First-principles data

- Ga2AlPAs2 (Imm2, orthorhombic): PBE length of lattice vector a 4.008 Å, length of lattice vector b 4.010 Å, c-axis lattice parameter 16.95 Å, crystal density 4.234 g/cm³, mean nearest-neighbour distance 2.441 Å, separation of the closest pair of atoms 2.405 Å
- CdSe, (110) film, about 13 Å thick: PBE length of lattice vector a 4.386 Å, length of lattice vector b 6.202 Å, mean nearest-neighbour distance 2.644 Å, height difference Δz between the highest and lowest atoms 11.36 Å
- Ga3N2P (P3m1, trigonal): r2SCAN length of lattice vector a 3.400 Å, c-axis lattice parameter 16.88 Å
- arsenopyrite (iron arsenic sulfide), point defect Se_{As}, site fraction 1/12: PBEsol length of lattice vector a 5.664 Å, length of lattice vector b 5.583 Å, c-axis lattice parameter 5.685 Å, average distance from the dopant site to its 4 nearest neighbors 2.374 Å, relative change in mean atomic volume 0.425 %
- ScAlIn2O6 (R3), Zn substituting for Al, 1 in 4: PBEsol length of lattice vector a 5.309 Å, c-axis lattice parameter 14.08 Å, average distance from the dopant site to its 6 nearest neighbors 2.078 Å, relative change in mean atomic volume 1.337 %
- ordered In0.5Ga0.5Te, point defect Pb_{Ga} in a sheet, site fraction 1/9: PBE length of lattice vector a 4.293 Å, height difference Δz between the highest and lowest atoms 5.571 Å, average distance from the dopant site to its 4 nearest neighbors 3.042 Å, ΔA_atom/A_atom 1.740 %
- rutile WO2 (P42/mnm): PBE length of lattice vector a 4.997 Å, c-axis lattice parameter 2.700 Å, crystal density 10.63 g/cm³, mean nearest-neighbour distance 1.982 Å, separation of the closest pair of atoms 1.982 Å; vs experimental value: WO2 (monoclinic, P21/c): density 10.8 g/cm³ (298 K)
- V2MoO8 (Cm, monoclinic): rVV10 length of lattice vector a 19.14 Å, length of lattice vector b 3.673 Å, c-axis lattice parameter 4.225 Å, crystal density 3.643 g/cm³, mean nearest-neighbour distance 1.739 Å, lattice parameter β (conventional cell) 90.01 deg
- CuAlO2 (Pna21), Zn substituting for Cu, 12.5% Zn: PBEsol length of lattice vector a 5.258 Å, length of lattice vector b 6.366 Å, c-axis lattice parameter 5.261 Å, average distance from the dopant site to its 4 nearest neighbors 2.020 Å, relative change in mean atomic volume 0.890 %
- SrPd2As2 (I4/mmm, tetragonal), point defect Ba_{Sr}, site fraction 1/5: r2SCAN length of lattice vector a 4.417 Å, c-axis lattice parameter 10.35 Å, average distance from the dopant site to its 16 nearest neighbors 3.412 Å, relative change in mean atomic volume 1.352 %
- Hg2CdTe3 (C2): PBE length of lattice vector a 7.909 Å, c-axis lattice parameter 10.49 Å, crystal density 7.441 g/cm³, mean nearest-neighbour distance 2.750 Å, mean bond length at the Cd site for 4-fold coordination 2.893 Å
- LiFeP (P4/nmm, tetragonal): PBEsol length of lattice vector a 3.648 Å, c-axis lattice parameter 5.827 Å; vs experimental value: a = 3.696 Å (single crystal)